| Formula | Space group | System | Functional | Remark | Result | lab value |
|---|---|---|---|---|---|---|
| Ba2SnTiO6 | Amm2 | - | HSE06+D3(BJ)-ATM | - | calculated energy gap 3.91 eV | - |
| tetragonal Y4Pd4SiBi | P4/m | - | DFT (PBE) | - | near-Fermi-level density of states (DOS, window half-width ≈ 0.2 eV) 0.595 states/eV per atom | - |
| ZnAg2Ge | Fm-3m | - | SevenNet-l3i5 (machine-learned potential) | - | formation energy from the elements 0.11 eV/atom | - |
| trigonal PbMg5Se6 | P3m1 | - | MACE-MPA-0 (machine-learned potential) | - | formation energy from the elements -1.11 eV/atom | - |
| AuAlCr4S8 | F-43m | no spin | hybrid DFT (HSE06) | - | calculated energy gap 2.04 eV | - |
| YLuAl2O6 | P-3m1 | +3.6% uniaxial strain along [0001] | SCAN | - | electron effective mass m* 0.39 m_0 | - |
| tetragonal CuZnO2 | P-4m2 | +3% biaxial strain in the (001) plane | PET-OMat-S (machine-learned potential) | - | strain energy 3.308 meV per atom; mean in-plane normal stress in the tension-positive convention 1.515 GPa | - |
| ScSi2TaO8 | I-4m2 | - | DFT (PBEsol) | - | electron effective mass m* 1.65 m_0 | - |
| monoclinic Ag6STeI2 | C2 | -2.25% uniaxial strain along [001] | PBE0@PBE | - | calculated energy gap 1.93 eV | - |
| orthorhombic ZnTiO3 | Pna21 | +3% biaxial strain in the (001) plane | rigid-ion Morse (force field) | doubtful | lowest optical phonon frequency at Γ (imaginary shown as negative) 62.35 cm⁻¹ | - |
| monoclinic CoRu3Ge2Si2 | Pm | - | WC | - | total magnetic moment per atom 0.07 μB/atom | - |
| trigonal In3Al3N4P2 | P3m1 | at 6 GPa | DFT (r2SCAN) | - | a 3.463 Å; lattice parameter c 17.64 Å; density 4.927 g cm⁻³; mean distance to the closest neighbouring atom 2.083 Å; shortest P–X distance (X in the first shell) 2.234 Å; d_max from P to its first coordination shell 2.394 Å | - |
| tetragonal BaRu2Sb2S | P4/mmm | - | PET-OMat-S (machine-learned potential) | without LO-TO splitting | highest optical phonon frequency at Γ 267 cm⁻¹ | - |
| cubic VZn3 | Pm-3m | - | DFT (PBEsol) | - | mean atomic volume 13.3 Å³ per atom | volume 14.24 Å³/atom (diffraction) |
| monoclinic Sn2OF2 | C2/m | - | PBE0 | - | calculated energy gap 3.97 eV | - |
| NaCrO2 | C2/m | +3% uniaxial strain along [001], other dimensions held | DFT (PBEsol) | - | total magnetic moment per atom 0.00 μB/atom | - |
| rutile SnO2 | P42/mnm | - | DFT-LDA | - | incompressibility 207 GPa | bulk modulus 205 GPa |
| tetragonal AlBN2 | P-4m2 | - | DFT (r2SCAN) | - | calculated energy gap 3.61 eV | - |
| MoTe4Br | - | nanosheet, +1% uniaxial strain in its plane, at right angles to a shortest lattice vector | DFT (r2SCAN) | without LO-TO splitting | highest optical phonon frequency at Γ 280 cm⁻¹ | - |
| cubic RbAu | Pm-3m | on the lattice of CsAu | DFT (PBE) | - | calculated min. direct gap 2.017 eV | - |
| tetragonal K2NiO2 | I4/mmm | -3.6% biaxial strain in the (001) plane | SevenNet-l3i5 (machine-learned potential) | - | strain energy 9.758 meV per atom; mean in-plane normal stress in the tension-positive convention -2.111 GPa | - |
| beta-quartz SiO2 | - | +2.4% biaxial strain in the (10-10) plane, other dimensions held | WC | doubtful: the result may have an error that comes from the set-up or the analysis | electron effective mass m* 1.48 m_0 | SiO2 (amorphous): electron mass 0.5 m_e (film, tunnelling effective mass, thermally grown thin oxide, Fowler-Nordheim tunnelling) |
| SnFeGe | Ima2 | spins alternating (001) planes | DFT (r2SCAN) | - | total magnetic moment per atom 0.00 μB/atom | - |
| monoclinic Zr3NbMo2N6 | Cm | -0.5% biaxial strain in the (010) plane | DFT (PBEsol) | - | near-Fermi-level density of states (DOS, window half-width ≈ 0.4 eV) 0.307 states/eV per atom; strain energy 1.088 meV per atom; mean in-plane normal stress in the tension-positive convention -2.995 GPa | - |
| orthorhombic TaNb2P3 | Amm2 | - | SevenNet-l3i5 (machine-learned potential) | without LO-TO splitting | highest optical phonon frequency at Γ 369 cm⁻¹ | - |
| InGaN2 | P3m1 | +1.5% biaxial strain in the (0001) plane | GFN1-xTB (tight binding) | without LO-TO splitting | highest optical phonon frequency at Γ 458 cm⁻¹ | - |
| PtNiSi | I-4m2 | - | DFT (PBEsol) | - | near-Fermi-level density of states (DOS, window half-width ≈ 0.2 eV) 0.502 states/eV per atom; avg. Fermi velocity v_F 5.712 10⁵ m/s | - |
| rhombohedral SbFeO3 | R3c | - | hybrid DFT (HSE06) | not the ground state | largest atomic spin magnetic moment 4.220 μB | - |
| orthorhombic NbTaSi4 | F222 | - | PET-OMat-S (machine-learned potential) | - | incompressibility 177 GPa | - |
| rhombohedral PtAgCu2 | R-3m | - | DFT (PBE) | - | a 2.768 Å; lattice parameter c 52.39 Å; density 12.32 g cm⁻³; mean distance to the closest neighbouring atom 2.695 Å; shortest Pt–X distance (X in the first shell) 2.666 Å; d_max from Pt to its first coordination shell 2.768 Å | - |
| monoclinic Ge5SiN8 | Pm | -1% uniaxial strain along [001] | MACE-MPA-0 (machine-learned potential) | - | mean atomic volume 12.3 Å³ per atom | - |
| tetragonal KNaNiF4 | I4mm | +2% uniaxial strain along [110] | rev-vdW-DF2+U | - | total magnetic moment per atom 0.29 μB/atom | - |